Computed values

Crystal; Space group; Case; Functional; Remark; Result; expt.
Rb2KInBr4; P2/m; -1% uniaxial strain along [001]; PBEsol; -; mean atomic volume 37.3 A^3/atom; -
monoclinic Ga₂TaNbO₈; No. 3; -; mBEEF; -; enthalpy of formation -2.60 eV/atom; -
CdMgSSe; P-4m2; -; r2SCAN; -; hole conductivity effective mass (directional harmonic mean) 0.497 m0; -
Mn2AuC; C2/m; -; HSE12; -; calculated energy band gap 0.00 eV; -
BaTaO3; Pm-3m; -; mBEEF; -; mean atomic volume 13.7 A^3/atom; -
tetragonal Ti₃Pt₃Ge₂Pb; No. 119; -; r2SCAN; -; "density ρ 10.74 g cm⁻³; average nearest-neighbour interatomic distance 2.595 Å; cell length a 4.284 Å; lattice constant c 18.22 Å; Pb-site bond length averaged over the 4 nearest neighbours 2.720 Å"; -
BeZn4SeTe4; R3m; -; PET-OMAD-S+D3(BJ) (machine-learned potential); -; bulk modulus B_0 58 GPa; -
tetragonal ZrNi₂Si₂; No. 139; -; PBEsol; -; enthalpy of formation -0.90 eV/atom; -
tetragonal Rb₂CdF₂Cl₂; No. 139; at 3 GPa; PBEsol; -; mean atomic volume 21.5 A^3/atom; -
monoclinic As2Se3; P21/c; +2.25% biaxial strain in the (010) plane; TASK; -; calculated energy band gap 2.08 eV; unstrained As2Se3 (monoclinic, P21/c): optical gap 2.0 eV (single crystal, 10 K, direct-transition fit to absorption edge)
cubic Cu₃AsS₄; No. 215; (001) plane strained biaxially by +2.4%, remaining dimensions unchanged; r2SCAN; without LO-TO splitting; maximum zone-center phonon frequency (no LO-TO splitting) 303 cm^-1; -
hexagonal Ti₃Ir₂NiAl₃; No. 189; -; HSE06; -; lowest zone-centre optic mode frequency (negative when imaginary) 106.3 cm^-1; -
monoclinic Li₄IrO₄; No. 12; -; PBEsol; "not the ground state; doubtful: the gap is so narrow that the bands may be inverted"; hole conductivity effective mass (directional harmonic mean) 2.560 m0; -
monoclinic Sr₂Sb₂O₂S₃; No. 12; +2.4% isotropic strain within the (001) plane; PBEsol; -; "elastic strain energy 8.010 meV per atom; avg. in-plane stress (+ = tension) 2.392 GPa"; -
Ac2SeSBr2; P-4m2; +1.5% biaxial strain in the (001) plane; HSE06; -; calculated lowest direct bandgap 4.138 eV; -
CaLaAsTe; R3m; on the lattice of CaLaAsSe; DD-RSH-CAM+SOC; -; calculated energy band gap 0.80 eV; -
tetragonal Co₂ZrGe₂; No. 139; -; LAK; -; average DOS within approximately ±0.4 eV of the Fermi level 0.533 states/eV per atom; -
Pb2SnS2Te; P-3m1; -; PBEsol; -; lowest zone-centre optic mode frequency (negative when imaginary) 17.57 cm^-1; -
RbMgCl3; Pm-3m; -0.5% biaxial strain in the (110) plane; PET-OMAD-S+D3(BJ) (machine-learned potential); -; mean atomic volume 23.5 A^3/atom; unstrained RbMgCl3 (P63/mmc): volume 25.54 Å³/atom (diffraction)
Nb4V2CuAu3; Amm2; -; PET-OMAD-S (machine-learned potential); -; enthalpy of formation -0.11 eV/atom; -
rhombohedral GaSbAs₂; No. 166; keeping the GaAlAs₂ lattice; HSE06; -; lowest zone-centre optic mode frequency (negative when imaginary) 120.9 cm^-1; -
tetragonal Cs₂TiBr₄Cl₂; No. 139; -; r2SCAN+D3(BJ)-ATM; -; mean atomic volume 32.7 A^3/atom; -
monoclinic Li₂H₆S₃O; No. 8; -; rVV10; -; enthalpy of formation -0.68 eV/atom; -
hexagonal PtZn₂Al; No. 194; -; HSE06; -; lowest zone-centre optic mode frequency (negative when imaginary) 58.11 cm^-1; -
monoclinic Nb₂VMo; No. 5; -; HSE06; -; "average DOS within approximately ±0.4 eV of the Fermi level 0.794 states/eV per atom; E_mix (ref. V₃Mo and Nb₃Mo, both Immm) 33.66 meV per atom"; -
rhombohedral YInS₂; No. 166; -; optB88-vdW; -; conduction-band effective mass 1.27 m0; -
tetragonal Cs₄GaBr₅; No. 79; -; PBEsol; -; mean atomic volume 43.1 A^3/atom; -
triclinic Zr₄W; No. 2; -; PBEsol; -; average DOS within approximately ±0.4 eV of the Fermi level 1.264 states/eV per atom; -
rhombohedral Y₂S₂Se; No. 166; -; r2SCAN+D3(BJ); -; highest Gamma-point phonon wavenumber of the calculated cell 302.4 cm^-1; -
Rb2PtTe2; Immm; -; r2SCAN; -; calculated energy band gap 1.15 eV; -
chalcopyrite zinc germanium diphosphide; No. 122; -0.5% isotropic strain within the (001) plane; PBEsol; -; calculated lowest direct bandgap 1.308 eV; unstrained ZnGeP2 (chalcopyrite, I-42d): smallest direct gap 2.37 eV (300 K, A transition, pseudodirect material)
monoclinic Cd₂OS; No. 8; -; r2SCAN0; -; calculated energy band gap 2.08 eV; -